DFT results

## TaWC₂ (space group P4/mmm, #123)
r2SCAN meta-GGA results
atomic volume: 10.7 Å³ per atom

## SnMgTe₂ (space group R-3m, #166)
PET-OMat-S (machine-learned potential) results
atomic volume: 29.9 Å³ per atom

## IrAl2 (space group I4/mmm)
DFT-LDA results
atomic volume: 13.9 Å³ per atom

## ordered MoS₀.₂₅Se₁.₇₅ (space group P3m1, #156), under biaxial strain of +0.5% in the (0001) plane
PET-OMat-S+D3(BJ) (machine-learned potential) results
atomic volume: 19.6 Å³ per atom

## B₂AsN (space group R3m, #160)
GFN1-xTB (tight binding) results
atomic volume: 9.6 Å³ per atom

## In₆WO₁₂ (space group R-3, #148), under biaxial strain of -1.5% in the (0001) plane
GGA-PBEsol results
atomic volume: 12.1 Å³ per atom
expt.: unstrained In6WO12 (R-3): volume 12.19 Å³/atom (diffraction)

## YScBN₃ (space group Pm, #6)
GGA-PBE results
atomic volume: 13.1 Å³ per atom

## Al₅NP₄ (space group Imm2, #44), uniaxially strained by +1.6% along [010]
GGA-PBE results
atomic volume: 18.5 Å³ per atom

## 1T-vanadium ditelluride (space group P-3m1, #164), uniaxially strained by +3% along [0001]
DFT-LDA results
atomic volume: 24.2 Å³ per atom
expt.: unstrained VTe2 (C2/m): volume 24.47 Å³/atom (diffraction)

## SnPb5Si2 (space group P3m1), at 6 GPa
PET-MAD-S 1.6 (machine-learned potential) results
atomic volume: 31.0 Å³ per atom

## ordered Cd₀.₅Hg₀.₅Te (space group R3m, #160)
PET-OMAD-S (machine-learned potential) results
atomic volume: 34.4 Å³ per atom

## PrAu2Al2 (space group P4/nmm)
SevenNet-l3i5 (machine-learned potential) results
atomic volume: 20.8 Å³ per atom

## CsCl-type ruthenium aluminide, uniaxially strained by -0.8% along [001]
GGA-PBEsol results
atomic volume: 13.1 Å³ per atom
expt.: unstrained RuAl (Pm-3m): volume 13.39 Å³/atom (diffraction)

## Zr₃Si₃N₈ (space group R3, #146), under biaxial strain of +1.2% in the (0001) plane
PET-OMAD-S (machine-learned potential) results
atomic volume: 11.9 Å³ per atom

## ordered Hf₀.₅Ti₀.₅S₂ (space group P-3m1, #164)
PBE+D3(BJ) results
atomic volume: 19.9 Å³ per atom

## zirconia (ZrO₂) (space group Pca2₁, #29), under biaxial strain of -2% in the (001) plane
GGA-PBEsol results
atomic volume: 10.9 Å³ per atom
expt.: unstrained ZrO2 (Pca21): volume 11.28 Å³/atom (diffraction)

## ordered Ge₀.₁₂₅Si₀.₈₇₅ (space group R3m, #160)
GGA-PBEsol results
atomic volume: 20.4 Å³ per atom

## K₂NaScF₆ (space group P4/mmm, #123)
PET-OMat-S (machine-learned potential) results
atomic volume: 16.1 Å³ per atom
expt.: K2NaScF6 (Fm-3m): volume 15.20 Å³/atom (diffraction)

## rock salt hafnium nitride (space group Fm-3m, #225), under biaxial strain of -2.4% in the (001) plane
revPBE results
atomic volume: 11.5 Å³ per atom
expt.: unstrained HfN (Fm-3m): volume 11.53 Å³/atom (diffraction)

## vanadium(II) fluoride (VF₂) (space group P4₂/mnm, #136), under biaxial strain of +1% in the (001) plane
GGA-PBE results
atomic volume: 12.9 Å³ per atom
expt.: unstrained VF2 (P42/mnm): volume 12.44 Å³/atom (diffraction)

## vacancy-ordered double perovskite rubidium hafnium chloride
r2SCAN meta-GGA results
atomic volume: 29.4 Å³ per atom

## BaSrTi2O6 (space group P4/mmm)
r2SCAN meta-GGA results
atomic volume: 12.4 Å³ per atom

## TaWSe₄ (space group C2/m, #12), under biaxial strain of +3% in the (100) plane
PBE+D3(BJ) results
atomic volume: 21.6 Å³ per atom

## Nb₂V₃Mo₃ (space group Pmm2, #25)
PET-OMat-S (machine-learned potential) results
atomic volume: 15.5 Å³ per atom